Simulation summary

Task: estimate the HSE06 result for magnesium germanium nitride (MgGeN₂) (#160).
Answer: computed smallest valence-to-conduction band gap at the same k-point 1.276 eV
Experimentally, MgGeN2 (Pna21) has a band gap of 4.28 eV (film, optical transmittance).

Task: estimate the LDA result for Si₃Ge₈C (#6).
Answer: average volume per atom 19.5 A^3/atom